First-principles data

crystal; space group; case; theory; remark; result; measured
CoNiGe2; Pmn2_1; shear strain of +6.75% between the [001] and [010] directions; r2SCAN; -; "DOS within ~0.2 eV of E_F 0.335 states/eV per atom; energy relative to the unstrained structure 24.37 meV/atom; shear stress σ_s 8.753 GPa"; -
ZrMoN2; R-3m; -; WC; -; DOS within ~0.2 eV of E_F 0.532 states/eV per atom; -
NaLaSn2O6; I-42m; -; r2SCAN; -; electron effective mass m* 0.33 m₀; -
RhSi; P21/c; -0.75% biaxial strain in the (001) plane; PBE; -; average volume per atom 13.4 Å^3/atom; unstrained RhSi (P21/c): volume 13.04 Å³/atom (diffraction)
ordered W0.5Mo0.5SSe; P3m1; -; LDA; -; electron effective mass m* 0.50 m₀; -
Cd2ZnSSe2; Cm; +2% biaxial strain parallel to (100), zero out-of-plane strain; r2SCAN; doubtful; energy relative to the unstrained structure 7.236 meV/atom; -
H4MgO2Cl2; C2/m; -; r2SCAN; doubtful; "a-axis length 7.325 Å; lattice parameter b 8.455 Å; conventional unit cell angle β 99.36 degrees"; a = 7.389, b = 8.55, c = 3.649 Å (powder, on the paper's own axes)
ordered Pb4CdS2.5Te2.5; Cm; uniaxial strain ∥ [100]: +1%; PBE; doubtful; m_h* (harmonic average over directions) 0.576 m₀; -
rhombohedral graphite (carbon); -; initial structure: R-3m, variant 2; r2SCAN; doubtful: it includes the strain energy of another functional's geometry; E − E(P63/mmc) -3.01 meV/atom; -
ZrSnS3Se; P3m1; -; PET-MAD-S 1.6 (machine-learned potential); doubtful: it includes the strain energy of another functional's geometry; formation energy from the elements -1.09 eV per atom; -
ZrGe3O8; C222; -3% biaxial strain parallel to (100), zero out-of-plane strain; HSE06@PBE; -; calculated bandgap energy 4.82 eV; -
WMoS2Te2; -; sheet, +4.8% biaxial strain in its plane; r2SCAN; -; "mean nearest-neighbor separation 2.533 Å; thickness d from the bottommost to the topmost atom 3.513 Å; smallest first-neighbour distance of tungsten 2.404 Å; longest W–X distance (X = first-shell neighbor) 2.404 Å"; -
ordered Sn0.5Si0.5C; P6_3mc; -; WC; -; m_h* (harmonic average over directions) 0.518 m₀; -
tin(II) bromide; -; free-standing 2D crystal; LDA; -; ionization energy 6.43 eV; -
PdTeSe; P3m1; +3% biaxial strain parallel to (0001), zero out-of-plane strain; PBE+D2; doubtful; mean Fermi speed 5.619 10⁵ m/s; -
ordered W0.5Mo0.5S1.5Te0.5; P3m1; -; GW (G0W0@LDA); -; calculated bandgap energy 0.74 eV; -
HfMoSe3Te; P3m1; -; optB88-vdW; -; average volume per atom 24.6 Å^3/atom; -
ordered W0.5Mo0.5Te2; P-6m2; -; rev-vdW-DF2; -; "a-axis length 3.535 Å; c-axis lattice parameter 14.09 Å; density 8.608 g/cm³; mean nearest-neighbor separation 2.734 Å"; -
NbSiC2; P63mc; -; PBEsol; -; DOS within ~0.2 eV of E_F 0.408 states/eV per atom; -
Zn2AsBr; R3m; +2.25% uniaxial strain along [11-20], other dimensions held; PET-OMAD-S (machine-learned potential); -; "energy relative to the unstrained structure 3.454 meV/atom; applied uniaxial stress (σ > 0 for tension) 1.879 GPa"; -
Cs4BaBr6; R-3c; -; PBEsol; -; calculated direct band gap 4.552 eV; -
ordered LiTa0.5Nb0.5O3; R3; at a pressure of 4.5 GPa; LDA; -; calculated bandgap energy 3.51 eV; -
ScInAl4N6; Cm; -; PBE; -; average volume per atom 12.0 Å^3/atom; -
Föppl-structure lithium peroxide; -; -1.5% (0001) biaxial strain; GW (G0W0@PBE); -; calculated direct band gap 5.282 eV; unstrained LiO (P63/mmc): optical gap 3.0 eV (powder, 295 K, UV/Vis diffuse reflectance)